Calculated properties

RS-DDH run on CsCrSe2 [R-3m, No. 166], neutral vacant selenium site, 52-atom cell (remark: doubtful) finished: calculated max. energy gap near E_F = 0.498 eV
WC run on BaSrPd2P2 [P-3m1, No. 164], (11-20) facet, 4.1 Å film finished: N(E) within ~0.2 eV of E_F = 0.359 states/eV per atom
GGA-PBEsol run on LuTaO4 [C2/m, No. 12] finished: heat of formation = -3.23 eV/atom
DD-RSH-CAM run on Cu2CdSiSe4 [Pmn21] finished: calculated max. energy gap near E_F = 2.031 eV, calculated HOMO-LUMO gap = 2.031 eV
WC run on YScCS [R3m, No. 160], (11-20) facet, 5.3 Å film finished: conduction band minimum below the vacuum level = 2.72 eV
GGA-PBEsol run on Sc6RuCo [I4/mmm], (100) surface, 11.1 Å film finished: γ_surf = 1.38 J m⁻²
GGA-PBEsol run on Sr2GdNbO6 [P2_1/c, No. 14], yttrium at the strontium position, 12.5% Y finished: unit-cell parameter a = 5.752 Å, unit cell dimension b = 5.904 Å, lattice parameter c = 9.996 Å, ⟨d_NN⟩ (dopant site, 8-fold coordination) = 2.506 Å, change in average atomic volume = -1.007 %
HSE06 hybrid DFT run on Ni4ZnO5, slab model of the (001) surface, about 7 Å thick ({110} on the underlying cubic axes), with Co for the outermost Ni finished: total magnetic moment per atom = 1.00 μB/atom
r2SCAN meta-GGA run on BeHfSi [P6_3/mmc, No. 194], (11-20) facet, 9.2 Å film finished: mean nearest-neighbour (NN) spacing = 2.342 Å, film thickness measured between the outermost atomic centers = 7.638 Å, shortest interatomic distance d_min = 2.128 Å
HSE06 hybrid DFT run on Na2TlNbO4 [I-42m], (100) surface, 11.8 Å film finished: conduction band minimum below the vacuum level = 3.05 eV
PET-OMAD-S (machine-learned potential) run on HfCuGe2 [P4/nmm, No. 129] finished: mean atomic volume = 15.8 Å3/atom
vdW-DF2 run on B20 PtAl, (0 0 1) facet, 4.9 Å film finished: calculated VBM–CBM gap = 0.00 eV; vs experimental value: bulk PtAl (P213): band gap 0 eV (a metal, no gap)